formula; symmetry; system; theory; remark; result; experiment
ordered Ge0.5Si0.5O2; No. 65; ε_[100] = -1.5%, uniaxial; mBJ; -; calculated band gap 4.86 eV; -
Ni3Pb2S2; No. 166; -1% (0001) biaxial strain; DFT (r2SCAN); -; "lattice constant a 5.575 Å; lattice constant c 13.73 Å; density 8.823 g/cm³; mean distance to the nearest neighbour 2.347 Å; shortest distance from S to its first shell of neighbours 2.168 Å; longest distance from S to its first shell of neighbours 2.168 Å"; "unstrained Ni3Pb2S2 (R-3m): a = 5.591 Å (powder X-ray diffraction); unstrained Ni3Pb2S2 (shandite, β, R-3m): density 8.867 g/cm³ (298 K, X-ray density)"
ordered MoAs0.75P0.25; No. 5; +1% biaxial strain in (100), no Poisson relaxation; PET-OMat-S (machine-learned potential); -; "energy relative to the unstrained cell 4.186 meV/atom; mean in-plane stress, positive in tension 4.115 GPa"; -
IrRu3; No. 65; at a pressure of 4 GPa; MACE-MPA-0 (machine-learned potential); -; volume 14.4 Å³ per atom; -
Mn21B6Sn2; No. 225; -; DFT (PBE); -; energy of formation -0.14 eV per atom; -
CuMnV2Se7; No. 5; keeping the CuMnV2S7 lattice; DFT (PBEsol); -; net moment 0.33 μB per atom; -
ordered CrSe0.5Te0.5; No. 99; -; MS2; -; net moment 0.13 μB per atom; -
PbSnF4 (lead tin fluoride); No. 20; -; DFT (PBEsol); -; calculated smallest direct gap 3.142 eV; PbSnF4 (fluorite, Fm-3m): band gap 3.5 eV (quenched to room temperature)
Ba3HfTi2O9; No. 38; -; DFT (r2SCAN); -; "lattice constant a 12.04 Å; lattice constant b 5.801 Å; lattice constant c 5.830 Å; density 6.768 g/cm³; mean distance to the nearest neighbour 2.108 Å; shortest distance from Ti to its first shell of neighbours 1.858 Å"; -
Na3Cl2Br; P-6m2; -; DFT (PBE); without LO-TO splitting; top optical phonon 233 cm⁻¹; -
h-TiAl2; -; ε_[100] = +1.2%, uniaxial; DFT (PBE); -; lowest optical phonon at the zone centre (negative if imaginary) 206.0 cm⁻¹; -
PbFCl-type CaFI; -; -; PET-MAD-S 1.6 (machine-learned potential); -; "shear modulus (Hill average) 19.65 GPa; Young's modulus (Hill average) 49.52 GPa; elastic constant C11 83.53 GPa; elastic constant C12 12.84 GPa; elastic constant C13 19.28 GPa; elastic constant C33 47.74 GPa"; -